{"formula": "Ga2Zn2O5", "sg": "R3m, rhombohedral", "xc": "GGA-PBEsol", "E_f [eV/atom]": -1.69}
{"formula": "Hf2SSeTe2", "sg": "Imm2, orthorhombic", "xc": "r²SCAN", "V/N [Å^3/atom]": 28.9}
{"formula": "Co2Si2Ge", "sg": "P-3m1, trigonal", "xc": "GGA-PBEsol", "computed electronic band gap [eV]": 0.00}
{"formula": "Mg2CdS2Se", "sg": "R3m, rhombohedral", "case": "under 4 GPa", "xc": "HISS", "computed Eg^dir [eV]": 3.188}
{"formula": "CsCl-type InPd", "xc": "CHGNet 0.3.0 (machine-learned potential)", "V/N [Å^3/atom]": 18.1}
{"formula": "Au3CsTe2", "sg": "P-3m1, trigonal", "xc": "HSE", "computed Eg^dir [eV]": 3.315}
{"formula": "Na2KP", "sg": "Pmmn, orthorhombic", "case": "+0.75% isotropic strain within the (001) plane", "xc": "HSE", "lowest zone-centre optic mode frequency (negative when imaginary) [cm-1]": 51.71}
{"formula": "ScInS2", "sg": "R-3m", "xc": "GGA-PBEsol", "E_f [eV/atom]": -1.35}
{"formula": "AlAgTa", "sg": "I4mm, tetragonal", "xc": "r2SCAN+D3(BJ)", "N(E) within ~0.2 eV of EF [states/eV per atom]": 0.454, "Fermi-surface average of vF [10⁵ m/s]": 4.398, "free-carrier plasma energy averaged over all directions [eV]": 4.299, "in-plane Drude plasma frequency [eV]": 4.534, "bare c-axis plasma frequency ωp,c [eV]": 3.788, "ρ × λ (directional average) [10⁻¹⁶ Ω m²]": 14.80}
{"formula": "Pb5CuY", "sg": "P4/mmm, tetragonal", "xc": "r²SCAN", "N(E) within ~0.2 eV of EF [states/eV per atom]": 0.460}
{"formula": "Na2LaBiS4", "sg": "P2/m", "case": "+1.5% uniaxial strain along [100], other dimensions held", "xc": "HSE", "computed Eg^dir [eV]": 2.856}
{"formula": "Cd2Fe3Si", "sg": "R-3m", "case": "+2.4% biaxial strain in the (0001) plane, other dimensions held", "xc": "r²SCAN", "N(E) within ~0.2 eV of EF [states/eV per atom]": 0.492, "electron spin polarization in an energy window around EF [%]": -39.79, "maximum atom-resolved spin moment [μB]": 2.729, "mean in-plane stress (negative in compression) [GPa]": 5.744}
{"formula": "K3Ta2AsO9", "sg": "P-3m1", "xc": "GW (G₀W₀@HSE06)", "computed electronic band gap [eV]": 4.67}
{"formula": "beta-Ga2O3", "case": "-1.5% isotropic strain within the (001) plane", "observed": "Ga2O3 (beta (monoclinic), C2/m): a = 12.2 Å (300 K, on the paper's own axes); unstrained Ga2O3 (β, C2/m): density = 5.94 g/cm³", "xc": "r²SCAN", "lattice parameter along the a axis [Å]": 12.10, "unit-cell parameter b [Å]": 3.002, "unit cell dimension c [Å]": 5.878, "ρ_calc [g/cm³]": 6.000, "mean distance to the closest neighbouring atom [Å]": 1.859, "min. Ga–1NN distance [Å]": 1.834}
{"formula": "ScErO2", "sg": "R-3m, rhombohedral", "xc": "PET-OMat-S (machine-learned potential)", "lowest zone-centre optic mode frequency (negative when imaginary) [cm-1]": 144.8}
{"formula": "cubic AlP", "observed": "thermal conductivity = 0.9 W/(cm K) (zincblende)", "xc": "GGA-PBEsol", "lattice thermal conductivity (κxx + κyy + κzz)/3 at room temperature [W/m-K]": 85.23, "mean κ_lat of the monoisotopic crystal at room temperature [W/m-K]": 85.23}